Simulation summary

When Zr4Ru (space group R-3m) is calculated with DFT (PBEsol), the mean atomic volume is 19.8 Å^3/atom.

We ran r2SCAN meta-GGA on Cr2P (dichromium phosphide) (space group Fm-3m) (remark: doubtful) and found that its θ_D^el is 501.1 K.

In the lab, C2H7N3O2 (P-1) shows a = 4.345, b = 6.295, c = 8.543 Å (single crystal, 293 K, single-crystal X-ray diffraction, on the paper's own axes). When C2H7N3O2 (space group P-1) is calculated with HSE06+D3, the lattice parameter a is 4.266 Å, the unit-cell parameter b is 6.252 Å, the unit cell dimension c is 8.490 Å, the mass density is 1.607 g/cm^3, the average distance from each atom to its closest neighbor is 1.125 Å and the shortest C–X distance (X in the first shell) is 1.088 Å.

We ran DFT-LDA on FeRh3Al2 (space group P4/mmm) (-1.6% (001) biaxial strain) and found that its total magnetic moment per atom is 0.64 μB/atom.

We ran r²SCAN+rVV10 on TiV3C3 (space group R3m) (+1.5% (0001) biaxial strain) and found that its near-Fermi-level density of states (DOS, window half-width ≈ 0.2 eV) is 0.684 states/eV per atom.

We ran r2SCAN meta-GGA on Ag2MnSnS4 (space group I-4) and found that its θ_D^el is 206.4 K.

When PdPbS4 (space group P2/m) is calculated with PET-OMAD-S (machine-learned potential) (remark: doubtful: it includes the strain energy of another functional's geometry), the formation energy per atom is -0.14 eV atom⁻¹.

We ran HSE06 hybrid DFT on CrPtF6 (space group P-1) (spins alternating (001) planes) and found that its largest local spin magnetic moment μ_spin is 2.551 μ_B.

When Cd6SSeTe4 (space group P-3m1) is calculated with vdW-DF2, the theoretical energy band gap is 0.00 eV.

We ran HISS+SOC on Rh3NiAl4 (space group P4/mmm) and found that its mean atomic volume is 12.6 Å^3/atom.

We ran DFT (PBEsol) on Ba5AuZn4 (space group P4/mmm) and found that its lowest zone-center optical phonon frequency (negative if imaginary) is 27.79 1/cm.

We ran PET-OMat-S (machine-learned potential) on AgCu2Sn4 (space group R-3m) and found that its C44 is 22.73 GPa, its Poisson's ratio (Hill) is 0.365, its v_L (polycrystal) is 3.313 km s⁻¹, its transverse sound velocity v_t of the polycrystalline aggregate is 1.528 km s⁻¹ and its θ_D^el is 182.8 K.